1. B2 CoGa, at 6 GPa: DFT (r2SCAN) compression modulus 229 GPa
2. TaNb₂Si₂C₅ (P3m1, #156): r²SCAN+D3(BJ)-ATM heat of formation -0.1 eV/atom
3. zinc monoselenide (ZnSe) (I4/m, #87): DFT-PBEsol (remark: doubtful) static εr 9 [lab value: ZnSe (phase not stated): static permittivity 9.1 (single crystal, low frequency, cubic)]
4. InAl₂As₂Bi (P3m1, #156), with the lattice vectors of InAl₂As₂Sb: QSGW theoretical E_gap 0.9 eV
5. MgHgSeTe (P3m1, #156): PET-OMat-S (machine-learned potential) minimum optical phonon frequency ω_min at the Γ point (imaginary modes negative) 19.61 cm^-1
6. Al3PAs2 (Imm2), at 8 GPa: DFT (r2SCAN) cell parameter a 3.859 Å, lattice parameter b 11.57 Å, unit-cell parameter c 5.450 Å, crystallographic density Dx 3.573 g/cm3, mean distance to the closest neighbouring atom 2.336 Å, minimum distance from Al to its nearest neighbors 2.310 Å
7. Ru₂Ni (C2/c, #15): DFT-PBEsol average volume per atom 12 Å^3/atom
8. Sr₂CuZnO₄ (P4/mmm, #123): DFT (r2SCAN) minimum optical phonon frequency ω_min at the Γ point (imaginary modes negative) 62.80 cm^-1
9. Sc₄Sb₃As (Pm-3m, #221): DFT-PBEsol arithmetic mean of the Voigt and Reuss shear moduli 40.20 GPa, VRH Young's modulus 102.4 GPa, Γ-point frequency of the computational cell's topmost phonon branch 244.7 cm^-1, ΔH_mix relative to ScSb (Fm-3m) and ScAs (Fm-3m) 44.80 meV per atom, Poisson's ratio (Voigt–Reuss–Hill average) 0.274, polycrystalline longitudinal sound velocity 4.845 km/s
10. RbSrCaO₆I (R3, #146), at 5 GPa: DFT (r2SCAN) cell parameter a 6.108 Å, unit-cell parameter c 13.99 Å, crystallographic density Dx 4.805 g/cm3, mean distance to the closest neighbouring atom 2.046 Å, minimum distance from I to its nearest neighbors 1.867 Å, maximum first-shell bond length around iodine 1.876 Å
11. Pt₂Al (Fm-3m, #225), with the lattice vectors of Au₂Al: DFT (LDA) density of states within about 0.2 eV of the Fermi energy 0.334 states/eV per atom, average band velocity magnitude at EF 9.236 10⁵ m/s
12. HfNi3 (Pm-3m): RPA@r²SCAN heat of formation -0.5 eV/atom [lab value: HfNi3 (P63/mmc): formation enthalpy -0.52 eV per atom]
13. CaPtSiGe2 (I4mm), +2.4% biaxial strain in the (110) plane: DFT (r2SCAN) minimum optical phonon frequency ω_min at the Γ point (imaginary modes negative) 94.48 cm^-1
14. AgAuS2 (C2/m): HSE06+D3(BJ) minimum optical phonon frequency ω_min at the Γ point (imaginary modes negative) 37.24 cm^-1
15. CsSrTlCl6 (P312): r²SCAN+SOC heat of formation -1.8 eV/atom
16. NaGaSe₂O₈ (C2/m, #12): DFT (LDA) heat of formation -1.4 eV/atom
17. Mg₂NiO₃ (Immm, #71): r²SCAN+rVV10 net spin moment 0.0 μ_B/atom
18. MgGeSe₂ (P-3m1, #164): optB88-vdW Debye temperature from elastic constants 315.7 K
19. Ti₂FeAl₃ (R-3m, #166): PBEsol+DMFT largest lasting magnetic moment of any d shell in the paramagnetic regime 0.763 Bohr magnetons, largest instantaneous d-shell moment m_inst 1.872 Bohr magnetons, quasiparticle mass renormalisation 1.472
20. TiNiSb (P4/nmm, #129): DFT (LDA) (remark: doubtful: it includes the strain energy of another functional's geometry) heat of formation -0.5 eV/atom
21. IrAl₆Si₂ (P-62m, #189): rVV10 average volume per atom 16 Å^3/atom
22. Mg2AuIn (Fm-3m): MACE-MPA-0 (machine-learned potential) second-order elastic constant C11 53.86 GPa, second-order elastic constant C12 54.38 GPa, second-order elastic constant C44 30.04 GPa
23. γ′-gallium monoselenide, at 2 GPa: HSE06+D3 dilatation ΔV/V -6.502 %
24. Na₂MoBr₆ (R-3, #148): PBEsol+DMFT largest lasting magnetic moment of any d shell in the paramagnetic regime 1.916 Bohr magnetons, largest instantaneous d-shell moment m_inst 2.354 Bohr magnetons, quasiparticle mass renormalisation 3.302